Computed values

SiGe (Pmna) | Tersoff (force field) (remark: without LO-TO splitting) | maximum zone-center phonon frequency (no LO-TO splitting) 518 cm⁻¹; vs experiment: Si0.5Ge0.5 (diamond-type random alloy, Fd-3m): highest zone-centre phonon 490 cm⁻¹ (film, 300 K, Raman scattering)
tetragonal lanthanum dicarbide | r²SCAN (remark: without LO-TO splitting) | maximum zone-center phonon frequency (no LO-TO splitting) 1684 cm⁻¹